NiSbAs in P21/c was studied in r2SCAN meta-GGA, where its calculated density equals 7.597 g/cm^3, its average nearest-neighbor distance equals 2.420 Å, its unit-cell edge length a equals 6.201 Å, its unit-cell edge length b equals 6.052 Å, its unit-cell parameter c equals 6.217 Å and its angle between the a and c axes of the conventional cell equals 106.9 deg.
Within PBEsol+D3(BJ), Al2NP in #160 is found to have a lowest optical-branch frequency at the BZ center (negative for an imaginary mode) of 145.6 cm^-1.
Within HSE06 hybrid DFT, tungsten trioxide in #113 (-1.5% biaxial strain in the (001) plane) is found to have a mean atomic volume of 14 Å3/atom. Experiment gives unstrained WO3 (P21/c) a volume of 13.22 Å³/atom (diffraction).
RbP3 in #140 was studied in DFT-LDA, where its mean atomic volume equals 30 Å3/atom.